First-principles data

Fe2Pt8CoNi5 (I-42m) was studied in EAM (force field), where its average volume per atom equals 13 A^3/atom. CdZnSe2 (R3m) was studied in PET-OMAD-S (machine-learned potential), where its average volume per atom equals 25 A^3/atom. Within MACE-MPA-0 (machine-learned potential), Li2CdSiO4 (Pmm2) is found to have an average volume per atom of 10 A^3/atom. Experimentally, Li2CdSiO4 (Pnma) has a volume of 11.11 Å³/atom (diffraction). Within PET-MAD-S 1.6 (machine-learned potential), Ba2MgInSiGe (Cm) is found to have an average volume per atom of 31 A^3/atom. Within GGA-PBEsol, wurtzite silver bromide (P6_3mc) is found to have an average volume per atom of 29 A^3/atom. When AgBr (Fm-3m) is measured, the volume is 24.04 Å³/atom (diffraction). Within PBE+D3(BJ), Hf3SnSe3S5 (Cm) is found to have an average volume per atom of 23 A^3/atom. lautite (CuAsS) (Pnma) was studied in MACE-MPA-0 (machine-learned potential), where its average volume per atom equals 20 A^3/atom. As measured, it has a volume of 19.37 Å³/atom (diffraction). Within PET-OMat-S (machine-learned potential), Nb5V2 (C2/m) is found to have an average volume per atom of 17 A^3/atom. Within MACE-MPA-0+D3(BJ) (machine-learned potential), BiSb3Te6 (Pm) is found to have an average volume per atom of 32 A^3/atom. Zn4Zr2SiGeN8 (P1) was studied in GGA-PBE, where its average volume per atom equals 13 A^3/atom. Within GGA-PBEsol, LiInF4 (Cmmm) is found to have an average volume per atom of 12 A^3/atom. As measured, LiInF4 (Pbcn) has a volume of 11.54 Å³/atom (diffraction). simple cubic germanium (Pm-3m) was studied in GGA-PBE, where its average volume per atom equals 20 A^3/atom. When Ge (Fd-3m) is measured, the volume is 22.64 Å³/atom (298 K, diffraction).